DFT results

Crystal & Space group & Case & Functional & Atomic volume [Å³ per atom] & measured \\
\hline
TaGe & F-43m & - & DFT-PBEsol & 24.1 & - \\
Ag2In & P63/mmc & - & DFT-PBEsol & 18.4 & - \\
hexagonal close-packed Ir & - & (11-20) plane strained biaxially by +3% & MACE-MPA-0 (machine-learned potential) & 15.0 & unstrained Ir (Fm-3m): volume 14.15 Å³/atom (diffraction) \\
Dy2V2Mn3Al12 & R-3m & - & DFT-PBE & 16.0 & - \\